DFT results

With DFT (r2SCAN), we obtain for neutral interstitial C in CaTaGe [P4/nmm, tetragonal] (simulation box of 24 atoms) a density of states within about 0.4 eV of the Fermi energy of 0.243 states/eV per atom.
Calculations on an isolated sheet of SbGaTe$_3$ [P2$_1$/m, monoclinic] (1 monolayer) with rVV10 yield a cleavage energy E$_{cl}$ of 0.34 J/m².
With DFT-PBEsol, we obtain for a substitutional F impurity at the O site (6-fold site) in Li$_3$BiO$_4$ [P2/c, monoclinic] (x_F = 4.17%) a calculated widest band gap in the vicinity of the Fermi level of 1.041 eV and a calculated energy gap between occupied and unoccupied states of 0.000 eV.
Calculations on a substitutional Al impurity at the C site in Ba$_3$RhC$_3$N$_3$ [P6$_3$/m, hexagonal] (1/12 substitution) with DFT (r2SCAN) (remark: doubtful) yield a total spin magnetic moment of the cell of 1 Bohr magnetons.
Calculations on a (100) slab of ScNiSn [Pnma, orthorhombic] (6.6 Å thick layer) with DFT-PBEsol yield a density of states within about 0.2 eV of the Fermi energy of 0.899 states/eV per atom.
With DFT (r2SCAN), we obtain for D011 nickel trialuminide a lattice parameter a of 6.551 Å, a b-axis length of 7.303 Å, a c-axis lattice parameter of 4.778 Å, a density ρ of 4.058 g cm⁻³, an average distance from each atom to its closest neighbor of 2.426 Å and a minimum atomic pair distance r$_{min}$ of 2.426 Å. When it is measured, a = 6.61 Å (ε, oP16, on the paper's own axes) and the density is 4 g/cm³.
With DFT (r2SCAN), we obtain for a substitutional Ge impurity at the As site in Na$_3$AsSe$_3$ [R3c, rhombohedral] (1/4 substitution) a lattice parameter a of 11.92 Å, a c-axis lattice parameter of 8.571 Å, a mean dopant–neighbour distance over the 3 closest atoms of 2.385 Å and a change in average atomic volume of 0.448 %.
Calculations on TiWGe$_2$Si$_2$ [F222, orthorhombic] with HISS yield a density of states within about 0.4 eV of the Fermi energy of 0.183 states/eV per atom.
Calculations on a substitutional Ti impurity at the Cu site in delafossite LaCuO$_2$ (1/8 substitution) with DFT-PBEsol (remark: doubtful) yield a ΔE$_{sub}$ of -0.20 eV.
Calculations on the (100) surface of GdOs2Si2 [I4/mmm] (6.2 Å film) with hybrid DFT (HSE06) (remark: doubtful: it includes the strain energy of another functional's geometry) yield a surface energy σ of 2.61 J/m².
Calculations on Zr3Fe2CoGa3 [P-6] with DFT-PBEsol yield a calculated E$_g$ of 0.00 eV.
With OFR2, we obtain for a neutral Al-on-Ag antisite in VAgAl2 [P4/mmm] (32-atom cell, from the pure elements) (remark: doubtful: it includes the strain energy of another functional's geometry) an E$_{form}$ of 0.80 eV.
Calculations on an isolated sheet of PtSe$_2$ (platinum(IV) selenide) [R-3m, rhombohedral] (5-layer-thick film) with hybrid DFT (HSE06) yield a calculated E$_g$ of 0.68 eV. Measurements on PtSe2 (1T monolayer, P-3m1) find a band gap of 1.79 eV (monolayer, film, scanning tunneling spectroscopy).
With TASK, we obtain for Sc$_2$SnN [R-3m, rhombohedral] a density of states within about 0.2 eV of the Fermi energy of 0.262 states/eV per atom and an average band velocity magnitude at E$_F$ of 5.967 10⁵ m/s.
Calculations on YSc$_3$Sb$_3$Te [Amm2, orthorhombic] with hybrid DFT (HSE06) yield a calculated E$_g$ of 0.00 eV.
With DFT (r2SCAN), we obtain for a (010) slab of Pd$_4$BiAs$_3$ [Imm2, orthorhombic] (18.0 Å thick layer) a density of states within about 0.2 eV of the Fermi energy of 0.493 states/eV per atom.
Calculations on a substitutional Ag impurity at the Ru site in MgRu$_2$Ge$_2$ [I4/mmm, tetragonal] (1/10 substitution) with MACE-MPA-0 (machine-learned potential) yield a ΔE$_{sub}$ of 0.79 eV.
With SG4, we obtain for Ta3VN4 [P-6m2] a volume of 10.1 Å³/atom.
Calculations on K$_4$Zr$_5$O$_{12}$ [P-3m1, trigonal] with DFT (r2SCAN) yield a lattice parameter a of 5.829 Å and a c-axis lattice parameter of 10.46 Å. As measured, K4Zr5O12 (P-3m1) has a = 5.821, c = 10.437 Å (diffraction).
With hybrid DFT (HSE06), we obtain for a substitutional Ti impurity at the Hf site (site 3 of 5) in Hf$_5$ZrC$_3$N$_3$ [P3m1, trigonal] (1/15 substitution) a ΔE$_{sub}$ of 0.39 eV.
With hybrid DFT (HSE06), we obtain for SrMg$_4$Zn [Pmma, orthorhombic] a density of states within about 0.4 eV of the Fermi energy of 0.428 states/eV per atom.
Calculations on a (010) slab of MnP-type nickel monogermanide (5.1 Å thick layer) with DFT-PBEsol yield a workfunction of 4.57 eV.
With optB86b-vdW, we obtain for RhGa$_4$ [P-42$_1$c, tetragonal] a density of states within about 0.2 eV of the Fermi energy of 0.283 states/eV per atom.
With DFT (r2SCAN), we obtain for the (100) surface of Nb2CN [Imm2] (8.9 Å film) a density of states within about 0.2 eV of the Fermi energy of 0.542 states/eV per atom.